Calculated properties

formula, symmetry, system, theory, remark, result, experiment
SiO2, "C2221, orthorhombic", +3% [001] uniaxial strain, GGA-PBEsol, -, lowest zone-center optical phonon frequency (negative if imaginary) -26.03 1/cm; ε_∞ (isotropic average) 2.192; directionally averaged long-wavelength refractive index 1.481, "unstrained SiO2 (phase not stated): electronic permittivity = 2.3 (square of refractive index); unstrained SiO2 (quartz, P3121): refractive index = 1.55 (rounded)"
R-Nb2O5, -, under +1.8% shear between [010] and [001], r²SCAN, -, computed minimum direct band gap 3.351 eV, "unstrained Nb2O5 (orthorhombic T-phase, Pbam): band gap = 3.42 eV (powder, UV-vis spectroscopy)"
Cu2InGaS4, "I-4, tetragonal", -, PET-OMAD-S+D3(BJ) (machine-learned potential), -, "mean κ_lat (T = 300 K) 7.468 W m-1 K-1; phonon thermal conductivity perpendicular to the c-axis at 300 K 7.575 W m-1 K-1; κ_L,c(300 K) 7.253 W m-1 K-1; κ_l,avg (300 K, no isotope scattering) 7.522 W m-1 K-1", -
LiSr2BiO, "P4/mmm, tetragonal", -, SevenNet-0+D3(BJ) (machine-learned potential), -, compression modulus 49 GPa, -
Ti3Pt3Ge2Si, "I-4m2, tetragonal", -, GGA-PBEsol, doubtful, ε_∞ (isotropic average) 18.76; directionally averaged long-wavelength refractive index 4.332, -
Sc2Co, "I4/mcm, tetragonal", -, r2SCAN+SOC, -, cell volume per atom 18 A^3/atom, volume = 19.04 Å³/atom (diffraction)
Ga2AlN3, "P3m1, trigonal", +3% axial strain along [0001] at fixed cross-section, HLE17, -, computed minimum direct band gap 2.519 eV, "Ga2AlN3 (alloy, P63mc): band gap = 4.09 eV (film, photoluminescence peak)"
TaWMoRh, "P4mm, tetragonal", -, vdW-DF3-opt2, -, DOS within ~0.2 eV of E_F 0.923 states/eV per atom; mean Fermi velocity ⟨v_F⟩ 3.431 10⁵ m/s, -
SrCa2Si, P4/mmm, -, HSE12s, -, elastic stiffness c33 38.69 GPa; elastic stiffness c44 15.78 GPa; Poisson's ratio (Voigt–Reuss–Hill average) 0.221; longitudinal acoustic velocity (polycrystalline average) 4.356 km/s; transverse elastic wave velocity in the polycrystal 2.607 km/s; Debye temperature (elastic) 262.5 K, -
Au3BiSe4, "I-42m, tetragonal", -, GGA-PBEsol, -, Debye temperature (elastic) 115.0 K, -
NiFe3, Pmmm, -, EAM (force field), doubtful: it relaxed to a cell whose proportions differ from the given one's by over 8%, cell volume per atom 12 A^3/atom, -
MgZnSe2, Pmc21, -, GGA-PBEsol, -, harmonic average of the effective mass of holes over crystal directions 0.378 m0; G_Hill 19.18 GPa; VRH-averaged elastic modulus E 51.55 GPa; Poisson's ratio (Voigt–Reuss–Hill average) 0.344; longitudinal acoustic velocity (polycrystalline average) 4.362 km/s, -
CaPb2SnTe4, "P4/mmm, tetragonal", fixed SrPb2SnTe4 cell, mBEEF, -, computed energy band gap 0.9 eV, -
W5AlN6, P3m1, -, HSE, -, computed energy band gap 0.0 eV, -
Ti2RhSi2, "P4/mbm, tetragonal", -, WC, -, DOS within ~0.2 eV of E_F 0.567 states/eV per atom, -
Pt2ZnAl, "P4/mmm, tetragonal", -, HSE, -, cell volume per atom 14 A^3/atom, -
InGa4P3As2, "R3m, rhombohedral", +1.5% [11-20] uniaxial strain, HSE, -, cell volume per atom 23 A^3/atom, -
K2PdS2, "Cmc21, orthorhombic", -, SevenNet-0 (machine-learned potential), -, G_Hill 11.95 GPa; VRH-averaged elastic modulus E 31.99 GPa; Poisson's ratio (Voigt–Reuss–Hill average) 0.338; longitudinal acoustic velocity (polycrystalline average) 3.879 km/s; transverse elastic wave velocity in the polycrystal 1.918 km/s; Debye temperature (elastic) 218.0 K, -
Te2AsPI2, "Pm, monoclinic", -, r2SCAN+D3(BJ), -, frequency of the highest optical mode at Γ in the computed cell 279.8 1/cm; TeAsI–TePI mixing energy (P3m1 endmembers as reference) -0.384 meV per atom, -
TaGe, "P3m1, trigonal", -, GGA-PBEsol, -, calculated density 12.22 g/cc; lattice parameter a 3.251 Å; Ta-site bond length averaged over the 4 nearest neighbours 2.682 Å, -
Pb2SnMgSe4, "Pm, monoclinic", -, GGA-PBEsol, -, computed minimum direct band gap 1.121 eV, -
PbSe, "I4/mmm, tetragonal", -, BEEF-vdW, -, ΔE_f -0.6 eV per atom, "PbSe (Fm-3m): formation enthalpy = -25.1 kcal/mol (298 K, hot-zone calorimetry)"
half-Heusler LiZnSb, -, -, TPSS, -, computed minimum direct band gap 0.852 eV, -
Ga2Al2N3As, P3m1, at 20 GPa, HSE, -, DOS within ~0.2 eV of E_F 0.086 states/eV per atom, -